Simulation summary

* orthorhombic TiW (space group #65), +1.6% isotropic strain within the (010) plane: MACE-MPA-0 (machine-learned potential) volume 16.3 Å³/atom
* monoclinic O4SiSn (space group #4), +1% isotropic strain within the (010) plane: HSE06@PBE calculated energy band gap 4.20 eV
* wurtzite GeSi (space group #186): PBEsol elastic stiffness constant C33 190.5 GPa, elastic stiffness constant C44 45.00 GPa, νH 0.216, theoretical Vickers hardness (Hv, empirical model) 8.580 GPa, longitudinal sound velocity vl (polycrystalline) 6.311 km/s, speed of sound (shear waves, polycrystal) 3.798 km/s
* Se2Sn, two-dimensional crystal, +2.4% in-plane uniaxial strain perpendicular to the shortest lattice vector, other dimensions fixed: HSE06@PBE calculated energy band gap 1.32 eV
* rhombohedral LaN5Y4 (space group #166), +2% isotropic strain within the (0001) plane: PET-MAD-S 1.6 (machine-learned potential) minimum optical phonon frequency ω_min at the Γ point (imaginary modes negative) 69.70 cm⁻¹
* rhombohedral AgInSe2 (space group #166): LDA mean density of states in a window of roughly ±0.2 eV centred on EF 0.334 states/eV per atom, average Fermi velocity 4.809 10⁵ m/s, relative energy E_rel (reference: I-42d structure) -2.95 meV per atom
* cubic AuGa2Sc (space group #225): MACE-MPA-0 (machine-learned potential) (remark: without LO-TO splitting) maximum zone-center phonon frequency (no LO-TO splitting) 173 cm⁻¹
* rhombohedral GeSn (space group #166), -1.5% isotropic strain within the (11-20) plane: MS2 mean density of states in a window of roughly ±0.2 eV centred on EF 0.152 states/eV per atom, average Fermi velocity 4.626 10⁵ m/s
* orthorhombic NbO8Ti3 (space group #21), +1% isotropic strain within the (001) plane: PBE (remark: doubtful) mean density of states in a window of roughly ±0.4 eV centred on EF 0.354 states/eV per atom, spin polarisation of the electronic states near the Fermi level 25.55 %
* Na3LiS4 (space group P-3m1), +2.4% biaxial strain in the (0001) plane: PBE hole effective mass (harmonic mean over directions) 1.186 mₑ
* hexagonal Cl3Sc (space group #176): WC (remark: doubtful: it includes the strain energy of another functional's geometry) ΔHf -2.13 eV atom⁻¹ [measured: Cl3Sc (R-3): formation enthalpy = -930 kJ/mol (298 K, thermochemical tables)]
* tausonite (O3SrTi), biaxially strained by +1.5% in the (001) plane, cell otherwise fixed: GW (G0W0 from PBE) calculated energy band gap 3.06 eV [measured: unstrained O3SrTi (Pm-3m): band gap = 3.2 eV (powder, photoelectrochemical photocurrent spectrum)]
* trigonal CdSe3Te3Zn5 (space group #156): Stillinger-Weber (force field) volume 26.3 Å³/atom
* hexagonal Au2GaGd2P (space group #187): PBEsol density of states at the Fermi energy 0.610 states/eV per atom, maximum local spin moment 6.973 μB
* NbPtS4, sheet, +1.2% biaxial strain in its plane: PBE average nearest-neighbor distance 2.440 angstrom, thickness d from the bottommost to the topmost atom 2.806 angstrom, shortest Nb–X distance (X in the first shell) 2.470 angstrom, longest center-to-vertex distance in the Nb coordination polyhedron 2.506 angstrom
* CaMgGe (space group F-43m): PBEsol bulk modulus K 45 GPa
* orthorhombic Cd2MnSeTe2 (space group #44), -1% isotropic strain within the (001) plane: MACE-MPA-0 (machine-learned potential) volume 32.8 Å³/atom
* trigonal C2NTi2V (space group #164): PET-OMAD-S (machine-learned potential) minimum optical phonon frequency ω_min at the Γ point (imaginary modes negative) 197.5 cm⁻¹
* rock-salt HfN (space group Fm-3m), at 4 GPa: CHGNet 0.3.0 (machine-learned potential) (remark: without LO-TO splitting) maximum zone-center phonon frequency (no LO-TO splitting) 261 cm⁻¹
* tetragonal Ge3NbO8 (space group #115): WC (remark: doubtful) mean density of states in a window of roughly ±0.4 eV centred on EF 0.205 states/eV per atom
* VHI (space group P63/mmc): PBE ΔHf 0.11 eV atom⁻¹
* rhombohedral Al2S3 (space group #167): PBE volume 17.5 Å³/atom
* ZrNbC2 (space group R-3m): r2SCAN mean density of states in a window of roughly ±0.2 eV centred on EF 0.299 states/eV per atom, average Fermi velocity 6.727 10⁵ m/s
* hexagonal B4Fe11Gd3 (space group #191): PBE+U maximum local spin moment 7.060 μB
* GeSi2 (space group I-4m2): PBE unit-cell edge length a 3.932 angstrom, length of lattice vector c 16.63 angstrom, crystal density 3.328 g/cm3, average nearest-neighbor distance 2.398 angstrom
* rhombohedral AgO6SbTi2 (space group #146), -1.5% isotropic strain within the (0001) plane: LDA+U (remark: doubtful: it relaxed to a cell whose proportions differ from the given one's by over 8%) calculated energy band gap 2.02 eV
* trigonal GaInSSe (space group #156), -1.2% isotropic strain within the (0001) plane: LDA calculated energy band gap 0.65 eV
* tetragonal AlCuTe2 (space group #122): HSE06 calculated energy band gap 2.12 eV [measured: band gap = 2.06 eV]
* α-quartz O2Si, +1% isotropic strain within the (0001) plane: rev-vdW-DF2 calculated energy band gap 6.18 eV [measured: unstrained O2Si (quartz, P3121): band gap = 9.0 eV (approximate)]
* monoclinic Ge3PdPt3Si (space group #6), -1.6% isotropic strain within the (010) plane: PBE volume 16.4 Å³/atom
* hexagonal Ir6NbW (space group #187), under uniaxial strain of +1% in the [0001] direction: PBEsol mean density of states in a window of roughly ±0.2 eV centred on EF 0.458 states/eV per atom, strain-induced change in total energy 2.622 meV per atom, σ (uniaxial, tension positive) 6.077 GPa
* ZrWTi2C4 (space group R-3m), +1.5% biaxial strain in the (0001) plane: PBEsol volume 10.9 Å³/atom